Computed values

KNbO3 (space group R-3), (10-11) surface, 9.1 Å film by r2SCAN → calculated lowest direct bandgap 4.455 eV
calcium copper sulfide CaCu2S2 (space group #164), (11-20)-oriented surface, 15.4 Å thick film by HSE06 → calculated lowest direct bandgap 2.278 eV
calcium tin selenide Ca3SnSe4 (space group #123), (110)-oriented surface, 5.9 Å thick film by PBEsol → calculated lowest direct bandgap 1.678 eV
YTlSSe (11-20) (space group #186), 8.0 Å thick film by HSE06 → calculated lowest direct bandgap 2.763 eV
Cd3O2Cl2 (001) (space group #14), 8.9 Å thick film by rMGGAC → calculated lowest direct bandgap 2.415 eV
silicon diselenide (space group #115) by HSE06+D3 → calculated lowest direct bandgap 2.035 eV, hole effective mass (harmonic mean over directions) 0.699 m₀
Ca2AgAuAs2, (11-20) film, about 9 Å thick, with Li for the outermost Ag by HSE06 → calculated lowest direct bandgap 1.083 eV
scandium copper oxide ScCuO2, (11-20) film, about 10 Å thick, with aluminum in place of the outermost scandium by HSE06 → calculated lowest direct bandgap 3.620 eV
barium zinc titanium selenide BaZnTiSe4 (space group #125), (101)-oriented surface, 9.6 Å thick film by HSEsol+SOC → calculated lowest direct bandgap 2.423 eV
SnGeTe2 (space group R3m) by HSE12s → calculated lowest direct bandgap 1.282 eV
Hg2SiTe4 (space group #121) by HISS → calculated lowest direct bandgap 1.684 eV, hole effective mass (harmonic mean over directions) 0.240 m₀
Ca6SeTe5 (010) (space group #12), 6.6 Å thick film by HISS → calculated lowest direct bandgap 1.949 eV
Re2SeTe3 (space group #2), sheet, 2-layer slab by r2SCAN+D3(BJ) → calculated lowest direct bandgap 1.157 eV
YAgSSe (space group #166) by MS1 → calculated lowest direct bandgap 2.001 eV
lithium barium indium chloride LiBaInCl6 (space group #149), (11-20)-oriented surface, 13.1 Å thick film by BEEF-vdW → calculated lowest direct bandgap 3.093 eV
ZnSnPSb (010) (space group #9), 12.7 Å thick film by HISS → calculated lowest direct bandgap 1.573 eV
magnesium gallium arsenide MgGaAs (space group #5), (100)-oriented surface, 14.8 Å thick film by HSE06 → calculated lowest direct bandgap 0.590 eV
Pb3S2Br2, (001) film, ≈8-Å-thick layer with the outermost Br substituted by Cl, indices in the ordered crystal's lattice basis by HSE06 → calculated lowest direct bandgap 2.443 eV
CdInSbSe (space group R3m), (11-20) surface, 11.2 Å film by PBEsol → calculated lowest direct bandgap 0.834 eV
cobalt(III) chloride (space group #162) by HISS → calculated lowest direct bandgap 3.971 eV
LaBS3 (100) (space group #11), 5.0 Å thick film by TASK → calculated lowest direct bandgap 2.733 eV; vs observed: bulk LaBS3 (Pna21): band gap 3.18 eV
SnSSe (space group C2/c) by r2SCAN+rVV10 → calculated lowest direct bandgap 1.502 eV
tin germanide SnGe (space group #194), (10-11)-oriented surface, 10.9 Å slab, dangling bonds saturated with H by HSE06 → calculated lowest direct bandgap 1.119 eV
scandium indium aluminum nitride ScInAl2N4 (space group #12), (010)-oriented surface, 7.6 Å thick film by r2SCAN+rVV10 → calculated lowest direct bandgap 0.205 eV